Computed values

Compound & Space group & Case & Functional & Remark & Result & expt. \\
\hline
Ru4RhPt & P-6m2 & - & rev-vdW-DF2 & - & density of electronic states g(E) within roughly 0.2 eV on either side of the Fermi level 1.062 states/eV per atom & - \\
1T-titanium(IV) telluride & - & shear strain of +3% between the [1-100] and [11-20] directions & DFT-LDA & - & density of electronic states g(E) within roughly 0.2 eV on either side of the Fermi level 0.471 states/eV per atom; average electron speed at the Fermi level 4.444 10⁵ m/s; total energy per atom referenced to zero strain 2.431 meV/atom; τ_shear 1.061 GPa & - \\
rocksalt tin monophosphide & Fm-3m, no. 225 & - & r2SCAN+SOC & - & density of electronic states g(E) within roughly 0.2 eV on either side of the Fermi level 0.308 states/eV per atom; average electron speed at the Fermi level 14.22 10⁵ m/s & - \\
trigonal Al2HfSc3C2 & P3m1, no. 156 & with the lattice vectors of Sc3HfSn2C2 & HSE06 hybrid DFT & - & density of electronic states g(E) within roughly 0.2 eV on either side of the Fermi level 0.386 states/eV per atom & - \\
NbPt2Al3 & P4/mmm & - & HSE06 hybrid DFT & - & density of electronic states g(E) within roughly 0.2 eV on either side of the Fermi level 0.307 states/eV per atom & - \\
tetragonal ZnV3 & P4/mmm, no. 123 & with the lattice vectors of V3Al & BEEF-vdW & - & density of electronic states g(E) within roughly 0.2 eV on either side of the Fermi level 0.992 states/eV per atom; average electron speed at the Fermi level 2.536 10⁵ m/s & - \\
tetragonal Al2Rh3Fe & P4/mmm, no. 123 & - & r2SCAN meta-GGA & - & density of electronic states g(E) within roughly 0.2 eV on either side of the Fermi level 0.362 states/eV per atom; degree of spin polarisation around EF -44.98 %; maximum local spin moment 3.445 μB & - \\
YPtZnAl2 & I4mm & - & DFT-LDA & - & density of electronic states g(E) within roughly 0.2 eV on either side of the Fermi level 0.481 states/eV per atom & - \\
D019 lanthanum trialuminide & - & - & optB86b-vdW & doubtful & density of electronic states g(E) within roughly 0.2 eV on either side of the Fermi level 0.319 states/eV per atom & - \\
tetragonal Ru2TaZr & P4/mmm, no. 123 & - & SCAN+rVV10 & - & density of electronic states g(E) within roughly 0.2 eV on either side of the Fermi level 0.765 states/eV per atom & - \\
cubic SnOs2Ti & Fm-3m, no. 225 & - & DFT (PBEsol) & - & density of electronic states g(E) within roughly 0.2 eV on either side of the Fermi level 0.059 states/eV per atom; Hill shear modulus 124.8 GPa; isotropic Young's modulus in the Voigt–Reuss–Hill (VRH) scheme 322.0 GPa; C11 408.6 GPa; C12 178.9 GPa; C44 131.9 GPa & - \\
tetragonal rutile vanadium(IV) oxide & - & at a pressure of 5 GPa & DFT (PBEsol) & - & density of electronic states g(E) within roughly 0.2 eV on either side of the Fermi level 0.497 states/eV per atom; degree of spin polarisation around EF 76.18 %; maximum local spin moment 0.842 μB & - \\
trigonal SnTiS2Te2 & P3m1, no. 156 & with the lattice vectors of ZrSnS2Te2 & mBEEF & - & density of electronic states g(E) within roughly 0.2 eV on either side of the Fermi level 0.169 states/eV per atom & - \\
WC-type niobium(III) nitride & - & - & DFT-LDA & - & density of electronic states g(E) within roughly 0.2 eV on either side of the Fermi level 0.131 states/eV per atom; Drude ħω_p (rms average over x, y and z) 1.774 eV; intraband plasma frequency ωp (E ∥ c) 1.492 eV; direction-averaged ρλ 52.23 10⁻¹⁶ Ω m²; basal-plane ρλ 46.48 10⁻¹⁶ Ω m²; ρ0 × λ (∥ c) 69.40 10⁻¹⁶ Ω m² & NbN (Fm-3m): plasma energy 7.17 eV (film, 295 K, Drude-Lorentz fit to published optical spectra), plasma energy 9.15 eV (film, Drude-Lorentz fit to a published dielectric function) \\
orthorhombic PdNb2Si2 & Immm, no. 71 & - & MS1 & - & density of electronic states g(E) within roughly 0.2 eV on either side of the Fermi level 0.303 states/eV per atom & - \\
tetragonal AgNb8 & I4/mmm, no. 139 & - & vdW-DF2 & - & density of electronic states g(E) within roughly 0.2 eV on either side of the Fermi level 1.090 states/eV per atom & - \\
L10 FePt & P4/mmm & - & r2SCAN+SOC & - & density of electronic states g(E) within roughly 0.2 eV on either side of the Fermi level 0.623 states/eV per atom; maximum local spin moment 3.231 μB; maximum on-site orbital magnetic moment (absolute value) 0.060 μB & ordered moment 2.8 μB (for Fe, by neutron diffraction, on a bulk sample) \\
Hf2OS & P63/mmc & - & r2SCAN meta-GGA & - & density of electronic states g(E) within roughly 0.2 eV on either side of the Fermi level 0.323 states/eV per atom & - \\
PdPt2Bi2 & R-3m & +2% biaxial strain in the (0001) plane & DFT (PBEsol) & - & density of electronic states g(E) within roughly 0.2 eV on either side of the Fermi level 0.457 states/eV per atom; total energy per atom referenced to zero strain 8.260 meV/atom; mean biaxial stress (tension positive) 3.016 GPa & - \\
Ag2CuAl & P4mm & - & LDA (VWN) & - & density of electronic states g(E) within roughly 0.2 eV on either side of the Fermi level 0.258 states/eV per atom; average electron speed at the Fermi level 10.75 10⁵ m/s & - \\
orthorhombic Al5NbTi2 & Pmmm, no. 47 & - & vdW-DF-cx & - & density of electronic states g(E) within roughly 0.2 eV on either side of the Fermi level 0.431 states/eV per atom & - \\
TiMnTe4 & P-3m1 & at 0.5 GPa & MS-B86bl & - & density of electronic states g(E) within roughly 0.2 eV on either side of the Fermi level 0.504 states/eV per atom; degree of spin polarisation around EF 43.36 %; maximum local spin moment 3.348 μB & - \\
HfPt2Ga & P63/mmc & +0.75% biaxial strain in the (11-20) plane & DFT-LDA & - & density of electronic states g(E) within roughly 0.2 eV on either side of the Fermi level 0.437 states/eV per atom & - \\
hexagonal AlTi2 & P63/mmc, no. 194 & with the lattice vectors of Ti2Sn & r2SCAN meta-GGA & - & density of electronic states g(E) within roughly 0.2 eV on either side of the Fermi level 1.212 states/eV per atom & - \\
W8Hg & I4/mmm & +3.6% uniaxial strain along [001], other dimensions held & HISS & - & density of electronic states g(E) within roughly 0.2 eV on either side of the Fermi level 0.541 states/eV per atom; total energy per atom referenced to zero strain 31.77 meV/atom; uniaxial tensile stress (negative in compression) 16.89 GPa & - \\
tetragonal AlMoC & P4/nmm, no. 129 & with the lattice vectors of NbAlC & TM & - & density of electronic states g(E) within roughly 0.2 eV on either side of the Fermi level 0.490 states/eV per atom & - \\
rhombohedral AuSrBaGe & R3m, no. 160 & with the lattice vectors of BaSrCuGe & HSE06 hybrid DFT & - & density of electronic states g(E) within roughly 0.2 eV on either side of the Fermi level 0.586 states/eV per atom; average electron speed at the Fermi level 3.887 10⁵ m/s & - \\
cubic RhFe3 & Pm-3m, no. 221 & - & HSE12 & not the ground state & density of electronic states g(E) within roughly 0.2 eV on either side of the Fermi level 0.398 states/eV per atom; degree of spin polarisation around EF -67.12 %; C11 -89.25 GPa; C12 303.5 GPa; C44 -139.7 GPa; maximum local spin moment 3.469 μB & - \\
Y2Cu2GeSn & P3m1 & - & r2SCAN meta-GGA & - & density of electronic states g(E) within roughly 0.2 eV on either side of the Fermi level 0.145 states/eV per atom; bare in-plane plasma frequency ωp,ab 2.144 eV; direction-averaged ρλ 76.80 10⁻¹⁶ Ω m²; basal-plane ρλ 60.41 10⁻¹⁶ Ω m² & - \\
rhombohedral PdRhBa2 & R3m, no. 160 & uniaxial strain ε = +2.25% along [1-100] & DFT (PBEsol) & - & density of electronic states g(E) within roughly 0.2 eV on either side of the Fermi level 0.714 states/eV per atom; average electron speed at the Fermi level 2.535 10⁵ m/s; total energy per atom referenced to zero strain 2.636 meV/atom; uniaxial tensile stress (negative in compression) 1.020 GPa & - \\
tetragonal RuYLa2Sr & P4/mmm, no. 123 & - & HSE06 hybrid DFT & - & density of electronic states g(E) within roughly 0.2 eV on either side of the Fermi level 0.770 states/eV per atom & - \\
trigonal Ag5ZrO3 & P31m, no. 157 & - & HSE06 hybrid DFT & - & density of electronic states g(E) within roughly 0.2 eV on either side of the Fermi level 0.123 states/eV per atom & - \\